- rhombohedral Sc2CO in R-3m, #166, +0.8% equibiaxial strain in (0001): r2SCAN meta-GGA elastic strain energy 1.803 meV atom⁻¹, ⟨σ∥⟩ (tension positive) 3.223 GPa
- trigonal Pb3SSe2 in P-3m1, #164: DFT (PBE) calculated lowest direct band-gap energy E_dir 0.389 eV
- trigonal ordered MgS0.5Te0.5 in P3m1, #156: PET-MAD-S 1.6+D3(BJ) (machine-learned potential) lowest optical phonon frequency at Γ (imaginary shown as negative) 68.59 1/cm
- monoclinic Si5C7 in Cm, #8: r2SCAN meta-GGA E_f 0.41 eV per atom
- Y2InN3 in P-3m1, -1% uniaxial strain along [0001]: DFT (PBE) elastic strain energy 1.295 meV atom⁻¹, uniaxial stress σ (positive in tension) -2.747 GPa
- fluorite CdF2 in Fm-3m, #225: PBEsol+SOC conduction-band effective mass 0.36 m_0; vs measured: electron mass 0.4 m_e
- wurtzite MgSe in P63mc, #186: PET-MAD-S 1.6 (machine-learned potential) lowest optical phonon frequency at Γ (imaginary shown as negative) 60.41 1/cm
- pre-perovskite PbTiO3 in I4/m, +3% biaxial strain in the (001) plane, other dimensions held: PET-OMat-S (machine-learned potential) elastic strain energy 6.459 meV atom⁻¹, ⟨σ∥⟩ (tension positive) 2.055 GPa
- orthorhombic SrF2 in Pnma, #62: DFT-LDA conduction-band effective mass 0.47 m_0
- Cd2SnCuO4 in Pmm2: DFT (PBE) density 6.478 g/cm³, average nearest-neighbor distance 2.091 Å, cell length a 3.762 Å, length of lattice vector b 7.798 Å, unit-cell edge length c 4.116 Å, average Cu-site bond length (4 nearest neighbors) 1.990 Å
- monoclinic ordered In0.5Al1.5O3 in Cm, #8: DFT-LDA (remark: doubtful: it includes the strain energy of another functional's geometry) E_f -2.74 eV per atom
- hexagonal EuAgBi in P63/mmc, #194, +3% equibiaxial strain in (0001): PET-OMat-S (machine-learned potential) volume per atom 29.8 Å³ per atom; vs measured: unstrained EuAgBi (P63/mmc): volume 27.94 Å³/atom (diffraction)
- MgVO3 in Cmcm: DFT (PBEsol) volume per atom 13.9 Å³ per atom; vs measured: MgVO3 (Cmmm): volume 13.88 Å³/atom (diffraction)
- monoclinic Li2MnFeO4 in P2, #3, +1.5% axial strain in the [010] direction: optB88-vdW largest atomic spin magnetic moment 3.510 Bohr magnetons
- tetragonal HfTiVN3 in I4mm, #107, -2.4% equibiaxial strain in (001): DFT (PBEsol) volume per atom 9.5 Å³ per atom
- tetragonal In2CrF4 in I4/mmm, #139: r2SCAN+rVV10 magnetic moment per atom 0.53 Bohr magnetons per atom
- monoclinic ordered Si0.5Ge0.5 in P21, #4: DFT-LDA calculated lowest direct band-gap energy E_dir 0.797 eV
- trigonal InNO4 in P3221, #154, -2% axial strain in the [11-20] direction: SevenNet-0 (machine-learned potential) elastic strain energy 0.394 meV atom⁻¹, uniaxial stress σ (positive in tension) -0.646 GPa
- chalcopyrite CuAlS2, +1% axial strain in the [001] direction: DFT-LDA calculated bandgap energy 2.00 eV; vs measured: unstrained CuAlS2 (chalcopyrite, I-42d): band gap 3.49 eV (300 K, direct, electroreflectance)
- orthorhombic Au2TiCO in Amm2, #38: DFT (PBEsol) density 10.41 g/cm³, average nearest-neighbor distance 1.981 Å, cell length a 8.618 Å, length of lattice vector b 2.573 Å, unit-cell edge length c 13.52 Å, average Ti-site bond length (9 nearest neighbors) 2.763 Å
- MAX-phase Ti2CGe, +1% axial strain in the [0001] direction: LAK (remark: doubtful) electronic density of states near the Fermi level (within about 0.2 eV) 0.387 states/eV per atom
- rhombohedral CoNiO2 in R-3m, #166, -1.2% equibiaxial strain in (11-20): SevenNet-l3i5 (machine-learned potential) (remark: doubtful: it relaxed to a cell whose proportions differ from the given one's by over 8%) elastic strain energy 1.998 meV atom⁻¹, ⟨σ∥⟩ (tension positive) -2.732 GPa
- CsCl-type MgPd in Pm-3m, #221, +3% strain along [001], no Poisson relaxation: PET-MAD-S 1.6 (machine-learned potential) (remark: without LO-TO splitting) highest optical phonon frequency at Γ 229 1/cm
- monoclinic Zr2SbAs3S12 in Pm, #6: PET-MAD-S 1.6 (machine-learned potential) E_f -0.59 eV per atom
- trigonal VZr2N3 in P-3m1, #164: PET-OMAD-S (machine-learned potential) elastic constant C44 181.8 GPa, isotropic Poisson ratio (VRH) 0.288, polycrystalline longitudinal sound velocity 7.564 km/s, speed of sound (shear waves, polycrystal) 4.128 km/s, elastic-constant Debye temperature TD 623.1 K
- Fe5Pt2Ni3 in P4/mmm: DFT (PBEsol) magnetic moment per atom 1.60 Bohr magnetons per atom
- InLi7O4 in C2/m: SevenNet-l3i5 (machine-learned potential) (remark: without LO-TO splitting) highest optical phonon frequency at Γ 809 1/cm
- Zr2N2ClBr in Pmm2: optB88-vdW (remark: doubtful) hole eff. mass (directional harmonic avg.) 0.718 m_0
- monoclinic RuPtNi2Ge4 in Pm, #6, +2.4% equibiaxial strain in (001): MACE-MPA-0 (machine-learned potential) elastic strain energy 9.481 meV atom⁻¹, ⟨σ∥⟩ (tension positive) 4.121 GPa
- monoclinic HfS2 in P21/c, #14: DFT-LDA smallest separation between any hafnium atom and another atom 2.451 Å
- tetragonal HfZr2GeO8 in P-4m2, #115, at 10 GPa: GLLB-SC calculated bandgap energy 2.84 eV
- cubic CaF2 in Fm-3m, #225: DFT (PBE) (remark: without LO-TO splitting) highest optical phonon frequency at Γ 307 1/cm; vs measured: highest zone-centre phonon 320 cm⁻¹ (fluorite, Raman spectroscopy)